DFT results

Task: estimate the DFT-PBEsol result for a 2D sheet of InS (on the lattice of InSe).
Answer: computed bandgap 1.71 eV

Q: What does DFT-PBE give for Na4Fe3ZnAs4 (Pmm2) (+0.5% uniaxial strain along [100])?
A: The unit-cell parameter a is 3.959 Å, the cell parameter along the b axis is 7.924 Å, the lattice parameter c is 7.281 Å, the theoretical density is 4.540 g/cm3, the average nearest-neighbor distance is 2.630 Å and the minimum distance from Fe to its nearest neighbors is 2.414 Å.

Q: What does DFT (LDA) give for BaBrI (P3m1)?
A: The second-order elastic constant C33 is 14.06 GPa and the second-order elastic constant C44 is 7.66 GPa.

Task: estimate the PBE0@PBE result for a sheet of WMoS4 (on the lattice of WMoSe4).
Answer: computed Eg^dir 2.489 eV

Q: What does rev-vdW-DF2 give for Pb2In2Se5 (P-3m1)?
A: The theoretical density is 7.042 g/cm3, the average nearest-neighbor distance is 2.883 Å, the unit-cell parameter a is 4.132 Å, the lattice parameter c is 16.57 Å and the mean In-site bond distance (CN = 6) is 2.849 Å.

Q: What does PET-OMAD-S (machine-learned potential) give for o-HfO2 (Pca2_1) (+1.5% biaxial strain in the (001) plane, other dimensions held)?
A: The E_strained − E_unstrained is 7.896 meV per atom and the average in-plane stress (σxx + σyy)/2 (tensile > 0) is 7.371 GPa.

As measured, I2O5 (P21/c) has a = 11.036, b = 5.063, c = 8.135 Å (diffraction, on the paper's own axes). As measured, unstrained I2O5 (P21/c) has a density of 4.98 g/cm³ (298 K).
Q: What does DFT-r2SCAN give for I2O5 (P2_1/c) (-3% biaxial strain in the (010) plane)?
A: The unit-cell parameter a is 10.71 Å, the cell parameter along the b axis is 5.184 Å, the lattice parameter c is 7.988 Å, the theoretical density is 5.236 g/cm3, the average nearest-neighbor distance is 1.818 Å and the minimum distance from O to its nearest neighbors is 1.776 Å.

Q: What does DFT-PBEsol give for In2BSb3 (Imm2) (-2.4% uniaxial strain along [001])?
A: The cell volume per atom is 27.9 Å^3/atom.

Q: What does DFT (LDA) give for OsIrSe4 (P2/m) (remark: doubtful: it includes the strain energy of another functional's geometry)?
A: The E_form is -0.05 eV per atom.

Q: What does DFT-PBE give for Ni3Ru (R-3m)?
A: The unit-cell parameter a is 2.577 Å, the lattice parameter c is 24.62 Å, the theoretical density is 9.747 g/cm3 and the average nearest-neighbor distance is 2.517 Å.

Q: What does DFT-PBEsol give for VCoNiSi3 (R3m) (+3.6% uniaxial strain along [0001], other dimensions held)?
A: The computed bandgap is 0.00 eV.

Task: estimate the B3LYP result for Bi8Te9 (R-3m) (-2% biaxial strain in the (0001) plane) (remark: doubtful).
Answer: computed bandgap 0.38 eV

Task: estimate the DFT-PBE result for KAgSnF6 (F-43m).
Answer: conduction-band effective mass 0.52 mₑ

Task: estimate the DFT-PBEsol result for NbZrSi2O8 (I-4m2).
Answer: cell volume per atom 10.7 Å^3/atom

Task: estimate the r2SCANh result for NaMnAs (P4/nmm) (+6.75% shear strain between [110] and [001]).
Answer: computed bandgap 1.59 eV

Q: What does PBE+U give for AgCuO (Cmme) (remark: doubtful: it relaxed to a cell whose proportions differ from the given one's by over 8%)?
A: The cell volume per atom is 15.9 Å^3/atom.